Computed values

The O_N defect (site 4 of 4) in Sc7YN8 [R-3m] (12.5% O doping) was studied in GGA-PBE, where its lattice parameter a equals 3.223 Å, its cell length c equals 63.27 Å, its mean distance between the dopant and its 6 nearest neighbours equals 2.364 Å and its atomic volume change ΔΩ/Ω0 equals -0.507 %. CoWHf(110) surface [Fmmm] (thickness t = 8.5 Å) was studied in BLYP, where its work function equals 3.43 eV. CsKBa4As2Br4 [Imm2] was studied in GGA-PBE (remark: doubtful), where its εs equals 13.3. Within r²SCAN, Cl substituting for Te (7-fold site) in La7RuPdTe2 [Cm] (16.7% Cl) is found to have a density of states within about 0.4 eV of the Fermi energy of 0.953 states/eV per atom. NbHf2N3(001) surface [Immm] (thickness t = 9.5 Å) was studied in revPBE, where its work function equals 2.85 eV. Within r²SCAN, Ge2Sn(11-20) surface [P-3m1] (slab thickness 6.3 Å, H-passivated) (remark: doubtful: it includes the strain energy of another functional's geometry) is found to have a surface formation energy with respect to the bulk and H2 molecules of 0.365 J m-2. Within PBE+D3(BJ), a 2D form of HfZr3Se8 [Pmm2] (2-layer) (remark: doubtful) is found to have an IP of 5.87 eV. GaAlSb2 [P3m1] was studied in GGA-PBE, where its average volume per atom equals 30.1 Å³/atom. Within LDA, the Zn_Hf^0 defect in ZnIrHfCa [F-43m] (32-atom simulation cell) is found to have a density of states within about 0.4 eV of the Fermi energy of 0.558 states/eV per atom. InBP2(11-20) surface [R3m] (thickness t = 5.4 Å) was studied in PBE+D3(BJ), where its calculated VBM–CBM gap equals 0.20 eV. Within GGA-PBEsol, HfO2 [Pbca] is found to have a lattice parameter a of 5.165 Å, a b-axis lattice constant of 5.273 Å, a cell length c of 10.12 Å, a density of 10.14 g cm⁻³, a mean nearest-neighbour distance of 2.094 Å and a min. internuclear distance of 2.053 Å. Measurements on it find a = 5.06, b = 10.017, c = 5.228 Å (diffraction, on the paper's own axes). Measurements on HfO2 (phase not stated) find a density of 10.2 g/cm³. Within GGA-PBE, BiAuSr(11-20) surface [P6_3/mmc] (thickness t = 7.3 Å) is found to have a surface energy per unit area of 0.55 J m-2. Within PET-OMat-S (machine-learned potential), a 2D form of AlInSe2 is found to have a heat of formation of -0.59 eV atom⁻¹. The (100) surface of LaRhGe3 [I4mm] (4.4 Å film) was studied in MS2 (remark: doubtful: it includes the strain energy of another functional's geometry), where its surface energy per unit area equals 1.22 J m-2. Within mBJ, SnGe2SiO8 [Cmmm] is found to have a calculated widest DOS gap near the Fermi level EF of 3.621 eV and a calculated highest occupied to lowest unoccupied eigenvalue gap of 3.621 eV. The V_Mn^0 defect in Mn2OS [R-3m] (28-atom simulation cell) was studied in GGA-PBEsol (remark: not the ground state), where its average outward displacement of the defect's nearest neighbors equals 0.105 Å and its displacement d_max of the most displaced host atom equals 0.201 Å.